Simulation summary

With GGA-PBEsol, we obtain for As3Sb (space group Pm) (-0.8% uniaxial strain along [001]) an E_strained − E_unstrained of 0.554 meV per atom and a uniaxial stress (+ tensile, − compressive) of -1.012 GPa. Calculations on thiospinel nickel cobalt sulfide (-3.6% biaxial strain in the (110) plane, other dimensions held) with GGA-PBE yield a density of states within about 0.4 eV of the Fermi energy of 0.455 states/eV per atom. Calculations on AlAgNF (space group P3m1, No. 156) with PET-MAD-S 1.6 (machine-learned potential) (remark: doubtful: it includes the strain energy of another functional's geometry) yield a heat of formation of -0.28 eV/atom. With GGA-PBEsol, we obtain for Al3GaP4 (space group P-43m) (-1.6% biaxial strain in the (111) plane) a me* of 0.42 mₑ. Calculations on Al2GaP3 (space group P3m1, No. 156) (on the lattice of GaAl2As3) with r2SCANh yield a theoretical Eg (direct) of 2.223 eV. Calculations on HfMoP2 (space group Imm2) with PET-OMat-S (machine-learned potential) yield a V/N of 16.2 Å3/atom. With SevenNet-0 (machine-learned potential), we obtain for In3AlP4 (space group P-43m) (+2.4% biaxial strain in the (001) plane) a V/N of 25.5 Å3/atom. With r²SCAN, we obtain for AlGaB2N4 (space group Cm, No. 8) (-3% biaxial strain in the (100) plane, other dimensions held) an average distance from each atom to its closest neighbor of 1.637 angstrom, a d_min(Ga–first shell) of 1.822 angstrom and a distance from Ga to its farthest first-shell neighbor of 1.884 angstrom. With LDA, we obtain for SnPb2S2Se (space group Imm2, No. 44) (+2% uniaxial strain along [100], other dimensions held) an E_strained − E_unstrained of 3.217 meV per atom and a uniaxial stress (+ tensile, − compressive) of 2.045 GPa. With PBE+D3(BJ), we obtain for MoYSe3 (space group P3m1, No. 156) (-1.5% uniaxial strain along [11-20]) a density of states within about 0.2 eV of the Fermi energy of 0.467 states/eV per atom, a spin polarisation in the vicinity of the Fermi level of 2.81 %, a largest local spin magnetic moment μ_spin of 1.041 Bohr magnetons, an E_strained − E_unstrained of 0.762 meV per atom and a uniaxial stress (+ tensile, − compressive) of -0.662 GPa. With GGA-PBEsol, we obtain for C5Si7 (space group P3m1, No. 156) a V/N of 11.7 Å3/atom. Calculations on PbCd5SeTe5 (space group P3m1) with MACE-MPA-0 (machine-learned potential) yield a V/N of 37.6 Å3/atom. Calculations on a 2D sheet of BiSbSe2Te (+1.5% biaxial strain in its plane) with LDA yield a lowest Γ-point phonon frequency excluding acoustic modes (imaginary reported as negative) of 48.20 cm⁻¹. With PET-OMat-S (machine-learned potential), we obtain for BiIn3 (space group Fm-3m, No. 225) a heat of formation of 0.03 eV/atom. Calculations on Au2GeO2 (space group C2/c, No. 15) with GGA-PBE yield a lowest Γ-point phonon frequency excluding acoustic modes (imaginary reported as negative) of 25.02 cm⁻¹. Calculations on TiZrHfN3 (space group P-3m1, No. 164) (P-3m1 order with 33% unlike pairs) with GGA-PBEsol yield a density of states within about 0.4 eV of the Fermi energy of 0.335 states/eV per atom and a ΔE relative to the P3m1 configuration of 0.733 meV per atom. With LDA, we obtain for Sc2Ge2Se5 (space group P-3m1) a V/N of 22.2 Å3/atom. With rSCAN, we obtain for Nb2ZrHf3N6 (space group P3m1, No. 156) (remark: doubtful: it includes the strain energy of another functional's geometry) a heat of formation of -1.71 eV/atom. With WC, we obtain for Co7Mo6 mu phase a magnetic moment of 0.13 μB per atom. With r²SCAN, we obtain for phenacite-type germanium(IV) nitride a theoretical Eg (direct) of 2.510 eV. Calculations on ordered Cd0.2Zn0.8O (space group I-4m2, No. 119) with AM05 (remark: doubtful: it includes the strain energy of another functional's geometry) yield a heat of formation of -1.27 eV/atom. In the lab, HfSiO4 (I41/amd) shows a volume of 10.73 Å³/atom (diffraction). Calculations on hafnium orthosilicate (HfSiO4) (space group F-43m, No. 216) with GGA-PBE yield a V/N of 23.1 Å3/atom. Calculations on ordered Mg0.5Zn0.5Te (space group P-4m2, No. 115) (+0.8% biaxial strain in the (110) plane) with HSE06@PBE yield a theoretical bandgap of 2.19 eV. With r²SCAN, we obtain for GeSi2O6 (space group C2, No. 5) (-0.5% biaxial strain in the (001) plane) a me* of 0.52 mₑ. With PBE+D3, we obtain for Ge2CO2 (space group I-4m2) (+0.5% biaxial strain in the (001) plane) an E_strained − E_unstrained of 0.515 meV per atom and an average of the two in-plane principal stresses (tension taken as positive) of 1.328 GPa. With GGA-PBEsol, we obtain for stannite copper cadmium tin selenide (-0.5% biaxial strain in the (001) plane) an E_strained − E_unstrained of 0.326 meV per atom. Calculations on a 2D sheet of manganese difluoride (MnF2) with HSE yield a theoretical bandgap of 4.90 eV. With PET-MAD-S 1.6 (machine-learned potential), we obtain for Al8P3As5 (space group Cm) (Cm order with 46% unlike pairs) a Debye temperature (elastic) of 427.4 K. As measured, Al5Mo (R-3c) has a volume of 15.47 Å³/atom (diffraction). Calculations on Al5Mo (space group R-3c, No. 167) with GGA-PBE yield a V/N of 15.5 Å3/atom. Measurements on PbTe (Fm-3m) find a smallest direct gap of 0.32 eV (rocksalt, 300 K, direct). Calculations on rocksalt lead(II) telluride (space group Fm-3m, No. 225) with B3PW91 yield a theoretical Eg (direct) of 1.603 eV. Calculations on Bi2TlRbO4 (space group C2, No. 5) (-2% uniaxial strain along [100]) with GGA-PBE (remark: doubtful) yield a lattice constant b of 10.30 angstrom and a lattice parameter c of 5.883 angstrom. When unstrained Cs2MnSnTe4 (Fddd) is measured, the volume is 41.67 Å³/atom (diffraction). Calculations on Cs2MnSnTe4 (space group Fddd) (+1.2% uniaxial strain along [010]) with MACE-MPA-0 (machine-learned potential) yield a V/N of 44.7 Å3/atom.